Simulation summary

According to DFT (PBEsol), rock-salt cesium fluoride has a mean atomic volume of 26.3 Å³ per atom. When CsF (Fm-3m) is measured, the volume is 27.11 Å³/atom (diffraction).